DFT results

Task: estimate the r2SCAN result for orthorhombic Nb11Ni [Immm] (remark: without LO-TO splitting).
Answer: top optical phonon 238 cm⁻¹

Task: estimate the LDA result for rhombohedral SnCd4S2Te3 [R3m].
Answer: volume 30.5 Å³ per atom

Q: What does HSE06 give for orthorhombic AuGaTeSe [I2_12_12_1] (remark: doubtful: the cell and its end members may not have kept one structure)?
A: The energy of mixing from AuGaTe2 and AuGaSe2 in the I-42d structure is 15.81 meV/atom.

Q: What does HISS give for orthorhombic ordered K0.5Li0.5CuBr2 [I222] (-1% uniaxial deformation along [010])?
A: The lowest optical phonon at the zone centre (negative if imaginary) is 32.22 cm⁻¹.

Q: What does HISS+SOC give for SrYGa [P4/nmm]?
A: The density of states within about 0.2 eV of the Fermi level is 0.175 states/eV per atom.

Task: estimate the SCAN+rVV10 result for cubic HfVF6 [Fm-3m].
Answer: volume 16.4 Å³ per atom
In experiments on it, the volume is 16.25 Å³/atom (diffraction).

Q: What does PET-OMAD-S (machine-learned potential) give for Pt3Al [Pm-3m] (-2.4% biaxial strain in the (001) plane)?
A: The energy relative to the unstrained cell is 17.17 meV/atom and the mean in-plane stress, positive in tension is -8.482 GPa.

Q: What does PBEsol give for rhombohedral Zr2Ta3Ir [R-3m]?
A: The lowest optical phonon at the zone centre (negative if imaginary) is 88.68 cm⁻¹, the resistivity from phonons at 300 K (in the basal plane) is 22.66 μΩ cm, the resistivity from phonons at 300 K (along c) is 16.92 μΩ cm, the electron-phonon coupling constant λ is 0.229 and the electrons' mean free path at 300 K is 10.72 nm.